{"formula": "AlB2-type YB2", "sg": "P6/mmm", "xc": "r2SCAN meta-GGA", "mean density of states in a window of roughly ±0.2 eV centred on EF [states/eV per atom]": 0.286, "average Fermi velocity [10⁵ m/s]": 6.507}
{"formula": "monoclinic ordered Hf₀.₇₅Zr₀.₂₅Se₂", "sg": "C2/m", "case": "+2% biaxial strain in the (100) plane, other dimensions held", "xc": "PET-OMat-S+D3(BJ) (machine-learned potential)", "total energy per atom referenced to zero strain [meV atom⁻¹]": 8.525, "average in-plane stress (tensile positive) [GPa]": 2.690}
{"formula": "orthorhombic TiSi", "sg": "Cmmm", "case": "+4.5% biaxial strain in the (010) plane", "xc": "DFT (PBEsol)", "mean density of states in a window of roughly ±0.2 eV centred on EF [states/eV per atom]": 0.491, "total energy per atom referenced to zero strain [meV atom⁻¹]": 22.00, "average in-plane stress (tensile positive) [GPa]": 3.909}
{"formula": "Si2N2O", "sg": "Cmc21", "case": "at 8 GPa", "xc": "DFT-LDA", "atomic volume [Å³ per atom]": 10.6, "measured": "Si2N2O (Cmc21) at ambient pressure: volume 11.82 Å³/atom (diffraction)"}
{"formula": "monoclinic BiFeTa₂O₈", "sg": "Cm", "case": "+2% uniaxial strain along [010], other dimensions held", "xc": "DFT (PBEsol)", "largest on-site spin moment [μB]": 3.973, "total energy per atom referenced to zero strain [meV atom⁻¹]": 5.232, "applied uniaxial stress (σ > 0 for tension) [GPa]": 6.927}
{"formula": "ZnTe", "sg": "F-43m", "case": "-1% biaxial strain in the (001) plane", "xc": "DFT (PBE)", "calculated density [g/cm^3]": 5.482, "average nearest-neighbor distance [angstrom]": 2.668, "minimum distance from Zn to its nearest neighbors [angstrom]": 2.668, "distance from Zn to its farthest first-shell neighbor [angstrom]": 2.668, "strain component in the direction normal to (001) [%]": 1.067, "measured": "unstrained ZnTe (F-43m): density 5.65 g/cm³"}
{"formula": "rhombohedral NbSe₂", "sg": "R-3m", "case": "on the lattice of NbS2", "xc": "r2SCAN+rVV10", "remark": "without LO-TO splitting", "top zone-centre optical mode [cm⁻¹]": 331}
{"formula": "trigonal ordered Ge₀.₂₅Si₀.₇₅O₂", "sg": "P3", "case": "-1% biaxial strain in the (0001) plane", "xc": "r2SCAN meta-GGA", "lattice constant a [angstrom]": 5.015, "c-axis length [angstrom]": 8.747, "calculated density [g/cm^3]": 2.483, "average nearest-neighbor distance [angstrom]": 1.618, "minimum distance from O to its nearest neighbors [angstrom]": 1.602, "distance from O to its farthest first-shell neighbor [angstrom]": 1.733}
{"formula": "trigonal Zr₁₀Ge₇", "sg": "P-31m", "xc": "PET-OMat-S (machine-learned potential)", "Hill shear modulus [GPa]": 66.05, "Hill-averaged Young's modulus [GPa]": 166.4, "c11 [GPa]": 226.8, "c12 [GPa]": 76.94, "c13 [GPa]": 60.99, "c33 [GPa]": 191.9}
{"formula": "AgScSe2", "sg": "R-3m", "xc": "MACE-MPA-0 (machine-learned potential)", "energy relative to the P4/mmm phase [meV atom⁻¹]": -80.30}
{"formula": "trigonal ordered HgS₀.₅Te₀.₅", "sg": "P3m1", "xc": "PBE+D3", "atomic volume [Å³ per atom]": 30.7}
{"formula": "39R-SiC", "xc": "r2SCAN+rVV10", "calculated energy gap [eV]": 2.19, "measured": "SiC (4H, P63mc): band gap 3.2 eV (scanning tunnelling spectroscopy)"}
{"formula": "monoclinic In₂As₃Al₃N₈", "sg": "Pm", "xc": "PET-OMat-S (machine-learned potential)", "lowest optical phonon frequency at Γ (imaginary shown as negative) [cm⁻¹]": 39.58}
{"formula": "TiYAl2O6", "sg": "I-42m", "xc": "PBEsol+U", "magnetic moment per atom [Bohr magnetons per atom]": 0.10}
{"formula": "hexagonal AsNbSe₂Te₂", "sg": "P-6m2", "xc": "DFT-LDA", "calculated energy gap [eV]": 0.00}
{"formula": "hexagonal TiMoN₂", "sg": "P-6m2", "xc": "vdW-DF-C09", "ΔHf [eV per atom]": -1.56}
{"formula": "monoclinic Hf₈C₃N₃", "sg": "C2/m", "case": "+2% biaxial strain in the (001) plane", "xc": "PET-OMAD-S (machine-learned potential)", "atomic volume [Å³ per atom]": 13.8}
{"formula": "monoclinic ordered TiSi₀.₇₅Ge₀.₂₅", "sg": "P2/m", "case": "+2.4% biaxial strain in the (001) plane", "xc": "revPBE", "mean density of states in a window of roughly ±0.2 eV centred on EF [states/eV per atom]": 0.588, "total energy per atom referenced to zero strain [meV atom⁻¹]": 8.143, "average in-plane stress (tensile positive) [GPa]": 3.166}
{"formula": "CaZrMn2Co2", "sg": "Imm2", "case": "-1% biaxial strain in the (001) plane", "xc": "DFT (PBEsol)", "mean density of states in a window of roughly ±0.2 eV centred on EF [states/eV per atom]": 1.081, "spin polarisation near the Fermi level [%]": -14.16, "largest on-site spin moment [μB]": 1.953, "total energy per atom referenced to zero strain [meV atom⁻¹]": 1.388, "average in-plane stress (tensile positive) [GPa]": -1.431}
{"formula": "hexagonal WMoSe₂Te₂", "sg": "P-6m2", "xc": "MACE-MPA-0+D3(BJ) (machine-learned potential)", "remark": "without LO-TO splitting", "top zone-centre optical mode [cm⁻¹]": 277}
{"formula": "hexagonal TaAs", "sg": "P6₃/mmc", "xc": "PET-OMat-S (machine-learned potential)", "bulk modulus B [GPa]": 166}
{"formula": "tetragonal ordered Sn₀.₅Ge₀.₅O₂", "sg": "P-42₁m", "xc": "r2SCAN meta-GGA", "Hill shear modulus [GPa]": 118.1, "Hill-averaged Young's modulus [GPa]": 301.2, "c11 [GPa]": 283.0, "c12 [GPa]": 174.1, "c13 [GPa]": 161.3, "c33 [GPa]": 507.4}
{"formula": "orthorhombic Ge₂Si", "sg": "Pmn2₁", "case": "-3% uniaxial strain along [001]", "xc": "DFT-LDA", "lattice constant a [angstrom]": 3.958, "b-axis lattice constant [angstrom]": 11.89, "c-axis length [angstrom]": 5.365, "calculated density [g/cm^3]": 4.562, "average nearest-neighbor distance [angstrom]": 2.381, "minimum distance from Ge to its nearest neighbors [angstrom]": 2.371}
{"formula": "trigonal Ba₂NF", "sg": "P-3m1", "xc": "DFT (PBE)", "remark": "without LO-TO splitting", "top zone-centre optical mode [cm⁻¹]": 410}